- CdI2-type hafnium ditelluride, under 1.5 GPa: rVV10 volume 30.1 A^3/atom
- Sn3MgO4 (Amm2): r2SCAN+rVV10 volume 17.1 A^3/atom
- KNaS (No. 129): PBEsol volume 25.3 A^3/atom
- Fr2KYI6 (No. 225): RS-DDH theoretical energy band gap 5.52 eV
- Hf3Te2 (I4/mmm), -0.75% biaxial strain in the (001) plane: r2SCAN+D3(BJ) ε_zz (z normal to the (001) plane) 0.396 %
- InAl3P2Sb2 (No. 8): PET-OMat-S (machine-learned potential) B_0 58 GPa
- RhCu (No. 99): PET-OMat-S (machine-learned potential) E_form 0.07 eV atom⁻¹
- SnGe2 (I41/amd): r2SCAN (remark: doubtful; metallic, and in good metals electrons carry most of the heat; the lattice part leaves out scattering by electrons, so may be too high) c-axis component of the lattice thermal conductivity tensor at room temperature 23.50 W m⁻¹ K⁻¹
- NbReMo2Se8 (No. 25), +1.5% biaxial strain parallel to (010): r2SCAN+rVV10 (remark: without LO-TO splitting) highest optical phonon frequency at Γ 320 cm-1
- Ba2Cu2CoO2Se2 (I4/mmm): rVV10 magnetic moment 0.23 Bohr magnetons per atom
- Si3Ge7 (No. 160), +1% biaxial strain parallel to (0001): GAM elastic strain energy 1.900 meV/atom, average in-plane stress (tensile positive) 1.605 GPa
- Ti3In (No. 139): vdW-DF3-opt1 volume 17.5 A^3/atom
- BaMg3Te4 (No. 221): PBEsol+D3 E_form -0.92 eV atom⁻¹
- CuAlS2 (copper aluminum sulfide) (No. 194): vdW-DF-C09 volume 18.5 A^3/atom [measured: CuAlS2 (I-42d): volume = 18.38 Å³/atom (diffraction)]
- VW2TiSi8 (No. 123): r2SCAN mean density of states in a window of roughly ±0.4 eV centred on E_F 0.286 states/eV per atom
- NaZrO3 (C2/m): r2SCAN static ε_r 15.4
- Li2GeO3 (lithium metagermanate) (No. 9): PBE0 theoretical energy band gap 6.13 eV [measured: Li2GeO3 (Cmc21): optical gap = 6.0 eV]
- YAgSi (No. 187): r2SCAN lowest Γ-point phonon frequency excluding acoustic modes (imaginary reported as negative) 103.6 cm-1
- Ti2Nb2CN3 (No. 44): r2SCAN volume 10.3 A^3/atom
- Cd5ZnSe3Te3 (No. 156): PBEsol elastic stiffness coefficient c33 82.09 GPa, elastic stiffness coefficient c44 12.45 GPa, Poisson's ratio (Hill) 0.354, longitudinal sound velocity v_l (polycrystalline) 3.423 km/s, polycrystalline shear wave velocity 1.627 km/s, Debye temperature from elastic constants 175.3 K
- Al4PAsSb2 (No. 160): HSE06 volume 25.4 A^3/atom
- LiNbO3-type magnesium metatitanate: RPA@r2SCAN E_form -3.17 eV atom⁻¹ [measured: MgTiO3 (geikielite, rhombohedral, R-3): formation enthalpy = -1573 kJ/mol (298 K)]
- ScRhNiHg (No. 216): HSE06 lowest Γ-point phonon frequency excluding acoustic modes (imaginary reported as negative) 138.6 cm-1
- V5Pd (No. 65), under 3 GPa: PBEsol lowest Γ-point phonon frequency excluding acoustic modes (imaginary reported as negative) 144.0 cm-1
- Pb4SSe2Te (No. 65): LDA B_0 57 GPa
- InSbGeTe4 (R3m), +2% biaxial strain in the (0001) plane, other dimensions held: TASK theoretical energy band gap 0.63 eV
- RhNiAl2 (No. 225): r2SCAN+rVV10 mean density of states in a window of roughly ±0.2 eV centred on E_F 0.592 states/eV per atom, ⟨v_F⟩ 4.999 10⁵ m/s
- δ-tungsten carbide: AM05 volume 10.2 A^3/atom [measured: volume = 10.38 Å³/atom (300 K, diffraction)]
- BeCu4S4Te (No. 160): PBEsol (remark: without LO-TO splitting) highest optical phonon frequency at Γ 532 cm-1
- AlSc2In (Cmcm): PBEsol (remark: doubtful: this method may have relaxed the cell to another structure than the given one) resistivity ρ at 300 K 27.2 μΩ-cm
- Sc2N (I41/amd): PBEsol E_form -1.36 eV atom⁻¹
- CsNO3 (R3m): PBEsol (remark: without LO-TO splitting) highest optical phonon frequency at Γ 1358 cm-1